Simulation summary

compound	space group	functional	cell volume per atom [Å³/atom]	measured
GeS$_2$ (germanium(IV) sulfide)	#141	r²SCAN	21.1	GeS2 (I-42d): volume = 22.88 Å³/atom (diffraction)
Bi$_2$ZrO$_5$	#36	HSE	17.3	-